| formula | space group | system | functional | remark | result | measured |
|---|---|---|---|---|---|---|
| Ba2CrNbSO5 | I4mm | - | AM05 | not the ground state | net magnetic moment μ 0.30 μB per atom | - |
| GaAlB2N4 | R3m | -1% biaxial strain in the (0001) plane | DFT-PBEsol | - | volume 8.2 Å3/atom | - |
| NaCaLaBr6 | P3 | - | r2SCAN+SOC | - | volume 28.3 Å3/atom | - |
| Ta2Co | I4/mcm | - | DFT-HSE06 | - | electronic DOS in a window of about ±0.4 eV centered on the Fermi energy 0.651 states/eV per atom | - |
| Hf2TaIrO8 | Cmm2 | - | r2SCAN+rVV10 | - | computed band gap 1.12 eV | - |
| KNbO3 | Amm2 | +2.4% biaxial strain in the (001) plane | revTPSS | - | volume 13.6 Å3/atom | unstrained KNbO3 (Amm2): volume = 12.94 Å³/atom (diffraction) |
| B20 RuGe | - | +2% uniaxial strain along [111] | evGW@r2SCAN | doubtful | computed Eg (direct) 0.422 eV | unstrained RuGe (B20 cubic, P213): band gap = 0.15 eV (ceramic, electrical resistivity) |
| In2Sc3P3N2 | C2/m | - | r2SCAN+D3(BJ) | doubtful: the cell and its end members may not have kept one structure | mixing enthalpy with respect to C2/m In2Sc3N5 and C2/m In2Sc3P5 190.5 meV per atom | - |